Q: What does PBEsol give for zinc blende boron phosphide (space group F-43m) (remark: without LO-TO splitting)?
A: The highest Γ-point phonon frequency is 810 cm⁻¹.
As measured, it has a highest zone-centre phonon of 794 cm⁻¹ (zinc blende, 300 K, Raman scattering).

Q: What does AM05 give for WMoN2 (space group P3m1)?
A: The single-crystal elastic constant C33 is 681.4 GPa and the single-crystal elastic constant C44 is 47.03 GPa.

Q: What does WC give for tantalum phosphide (TaP) (space group Fm-3m)?
A: The volume is 15.9 Å^3/atom.

Task: estimate the PBE result for Ba4Hf2ZrTiO12 (space group I4mm) (under uniaxial strain of -1.5% in the [100] direction, other dimensions fixed).
Answer: E_strain 3.357 meV/atom and tension-positive uniaxial stress -4.756 GPa

Task: estimate the r2SCAN+D4 result for zinc-blende GaP (space group F-43m) (-3% biaxial strain in the (001) plane).
Answer: volume 19.3 Å^3/atom
Measurements on unstrained GaP (F-43m) find a volume of 20.24 Å³/atom (diffraction).

Q: What does PBEsol give for tetragonal IrV?
A: The volume is 13.5 Å^3/atom.
Experimentally, it has a volume of 14.00 Å³/atom (diffraction).

Q: What does PBE+D3(BJ) give for WMoS2Te2 (space group P3m1) (+3% biaxial strain parallel to (0001))?
A: The lattice strain Δd/d_0 of the (0001) planes is -1.100 %.

Q: What does LDA give for wurtzite InN (space group P63mc) (-0.8% biaxial strain in the (0001) plane)?
A: The E_strain is 1.831 meV/atom and the average in-plane normal stress (+ tensile, − compressive) is -2.161 GPa.

Task: estimate the SCAN result for Hf3TiO8 (space group Cmmm) (remark: doubtful: it includes the strain energy of another functional's geometry).
Answer: E_f -3.64 eV per atom

Q: What does r²SCAN give for TiMoH (space group Amm2)?
A: The near-Fermi-level density of states (DOS, window half-width ≈ 0.2 eV) is 0.638 states/eV per atom and the average v_F is 4.244 10⁵ m/s.

Q: What does PBEsol give for TiV3O8 (space group C2/m)?
A: The shortest O–neighbor distance in the first coordination shell is 1.892 angstrom and the largest O–ligand distance in the first coordination shell is 1.965 angstrom.

Q: What does PBEsol give for anatase-type SnO2 (space group I41/amd) (remark: without LO-TO splitting)?
A: The highest Γ-point phonon frequency is 724 cm⁻¹.
Measurements on SnO2 (rutile, P42/mnm) find a highest zone-centre phonon of 779.5 cm⁻¹ (powder, 80 K, Raman spectroscopy).